Calculations on LaPd$_2$In (No. 225) with PET-OMat, harmonic, on a structure that the potential relaxed and DFT didn't yield a frequency of the softest zone-centre optic mode with a machine-learning interatomic potential (negative when imaginary) of -13 1/cm, a ML-potential frequency of the top Gamma-point phonon excluding the LO shift of 130 1/cm, a lowest phonon frequency at cell-doubling wavevectors from a machine-learning potential (negative if imaginary) of -33 1/cm, a frequency of the most unstable phonon mode with a machine-learned interatomic potential (negative, or 0 if all modes are stable) of -37 1/cm and a highest phonon frequency from a machine-learned interatomic potential of 142 1/cm. Calculations on YAl2 (P63/mmc) with r2SCAN, from the optical spectrum yield a Drude plasma frequency of 3.92 eV. Calculations on TlCaI3 (Cmcm) with optB86b-vdW yield a total magnetic moment per atom of 0.00 μB/atom. Calculations on antiperovskite Sc$_3$SnC with r2SCAN yield an imaginary part of the interband dielectric function averaged over 800–2500 nm of 6.9, an average 700–1350 nm optical absorption per particle volume for a small spherical nanoparticle in water of 3.1 μm² per μm³ and an average 400–700 nm optical absorption per particle volume for a small spherical nanoparticle in water of 11.7 μm² per μm³. With HSE06, we obtain for CdBrCl (No. 160) a calculated minimum direct band gap of 4.24 eV. With r2SCAN, averaged at 300 K, we obtain for orthorhombic perovskite YGaO$_3$ a mean hole effective mass m$_h$* of 3.79 m₀. Calculations on Tl$_7$Se$_8$ (No. 225) with r2SCAN yield a ΔE$_f$ of -0.28 eV per atom. Calculations on NaCaP (No. 216) (temperature: 300) with Boltzmann equation in PET-OMAD (on a structure that the potential relaxed and DFT didn't) yield a mean free path above which phonons carry half of the heat at 300 K (Boltzmann transport, machine-learned potential) of 24.6 nm. In experiments on NbO(PO4) (P4/n), the volume is 11.97 Å³/atom (diffraction). Calculations on NbO(PO4) (P4/n) with r2SCAN+rVV10 yield an atomic volume of 11.8 Å³ per atom. Calculations on RbTi$_2$(PO$_4$)$_3$ (No. 167) with r2SCAN+rVV10 yield a crystallographic density D$_x$ of 3.29 g/cm3, a ΔE vs. competing phases of -21 meV atom⁻¹ and a cohesive energy of 5.91 eV per atom. Calculations on In$_2$(CN$_2$)$_3$ (No. 167) with r2SCAN yield an atomic volume of 14.1 Å³ per atom. With DD-r2SCANH with spin-orbit coupling, we obtain for Ca$_4$PBr$_5$ (No. 12) a calculated band gap of 3.90 eV. When SnTe (Fm-3m) is measured, the electronic permittivity is 45. With r2SCAN+rVV10 with independent particles and HSE06's gap, we obtain for SnTe (No. 36) a high-frequency dielectric constant ε$_∞$ in the independent-particle approximation of 20.88, a variation of the optical absorption onset with polarisation of 0.08 eV, a photovoltaic efficiency limit for an absorber thickness of 30 nm of 7.5 % and an α(589 nm) of 76.63 per μm. Calculations on OsRhAs$_2$ (No. 31) with linear response in r2SCAN yield an electron-phonon coupling constant λ (r2SCAN) of 0.67. With G0W0 with spin-orbit coupling, we obtain for Ca2AsBr (R-3m) a calculated band gap of 2.71 eV. With r2SCAN, we obtain for Ga$_2$SiO$_5$ (No. 2) a calculated minimum direct band gap of 4.52 eV. With r2SCAN+rVV10, we obtain for TaNb$_4$Sb$_2$Te$_2$ (No. 12) a total magnetic moment per atom of 0.00 μB/atom. With r2SCAN, we obtain for Ti2O3(C4O4) (Cmmm) a high-frequency relative permittivity of 4.65. With PBEsol, we obtain for double perovskite Ba$_2$YSbO$_6$ a crystallographic density D$_x$ of 6.52 g/cm3. With HSE06, we obtain for Rb$_3$TlF$_6$ (No. 139) a calculated band gap of 4.92 eV. With r2SCAN+rVV10, we obtain for Cu$_3$AsS$_4$ (No. 31) a conduction-band effective mass of 0.22 m₀. With PBEsol, we obtain for KBa2Ge2Cl (Cmmm) an electrical resistivity of a square nanowire 8 nm wide at 300 K of 62.7 μΩ·cm. Calculations on CsSn$_2$ (No. 164) with PBEsol yield an electron-phonon resistivity at 300 K along the direction of highest conductivity of 78.09 μΩ·cm, a ratio of the largest to the smallest principal resistivity of 2.40, a ρ$_{ph}$(77 K) from Ziman's resistivity formula of 22.77 μΩ·cm, a temperature coefficient of resistivity (TCR) due to electron-phonon scattering at 300 K of 0.34 % per K, a Drude relaxation time at 300 K of 6.4 fs and a ħω_p (PBEsol) of 2.82 eV. Calculations on PbSe$_6$Br$_2$ (No. 12) with HSE06 yield a calculated band gap of 1.97 eV.